CsCl-type LuPd (Pm-3m), wavelength: 633, thickness: 10 by PBEsol, from the optical spectrum -> plasma frequency of the Drude term 6.97 eV
RbNaNb₂O₆ (Amm2) by DFT-r2SCAN -> computed bandgap energy 2.63 eV
Sc2Se2S (Immm) by r²SCAN+rVV10 -> ΔE_f -2.02 eV atom⁻¹
YNi₂Si₂ (I4/mmm) by DFT-r2SCAN -> volume per atom 14.8 Å3/atom [experiment: volume = 14.97 Å³/atom (diffraction)]
K₄CdAs₂ (R3̄m) by r²SCAN+rVV10 -> volume per atom 37.6 Å3/atom [experiment: volume = 38.42 Å³/atom (diffraction)]
Ni₃S₈ (R3̄) by DFT-r2SCAN -> magnetic moment per atom 0.10 Bohr magnetons per atom
FeP3 (Pnma) by r²SCAN, from the Fermi surface -> ⟨ω_p⟩ 1.14 eV
inverse Heusler Fe₂CoAl by phonons alone in PBEsol, with the spins held in order, at 300 K -> electron-phonon resistivity ρ_e-ph at room temperature 12.35 μΩ-cm, phonon-limited electron mean free path at room temperature 14.8 nm